Calculated properties

At the r²SCAN+rVV10 level, S substituting for C (site 1 of 2) in C (R-3m) (6.25% S) shows a lattice constant a of 2.486 Å, a mean distance from the doped site to its 3 nearest neighbours of 1.707 Å and a change in volume per atom of 8.190 %.
According to r²SCAN, tetragonal LaRhAl₄Si₂ (P4/mmm) has a lattice constant a of 4.255 Å and a lattice constant c of 8.014 Å.
According to r²SCAN, Ge_As (site 3 of 4) in rhombohedral In₃GaP₂As₂ (R3m) (1 out of 12) has a lattice constant a of 4.162 Å, a lattice constant c of 82.23 Å, a mean distance from the doped site to its 4 nearest neighbours of 2.540 Å and a change in volume per atom of 0.030 %.
Measurements on Lu2C3N6 (R32) find a = 6.273, c = 14.681 Å (293 K, diffraction). According to HSE06, rhombohedral Lu₂C₃N₆ (R32) has a lattice constant a of 6.277 Å and a lattice constant c of 14.88 Å.
According to r²SCAN, Nb_Al in purple plague (AuAl₂) (Fm-3m) (1 out of 16) has a lattice constant a of 6.035 Å, a mean distance from the doped site to its 4 nearest neighbours of 2.632 Å and a change in volume per atom of 1.213 %.
At the r²SCAN level, Y_Zr in tetragonal Zr₂Si (I4/mcm) (6.25% Y doping) shows a lattice constant a of 6.665 Å, a lattice constant c of 5.319 Å, a mean distance from the doped site to its 15 nearest neighbours of 3.262 Å and a change in volume per atom of 1.498 %.
According to PBEsol, Se_Cl (site 2 of 2) in rhombohedral KLaIn₂Cl₆ (R3) (1 out of 18) has a lattice constant a of 7.632 Å, a lattice constant c of 19.83 Å, a mean distance from the doped site to its 4 nearest neighbours of 2.951 Å and a change in volume per atom of -0.846 %.
When RbGdO2 (R-3m) is measured, a = 3.548, c = 19.58 Å (diffraction). According to PBEsol, rhombohedral RbGdO₂ (R-3m) has a lattice constant a of 3.518 Å and a lattice constant c of 19.36 Å.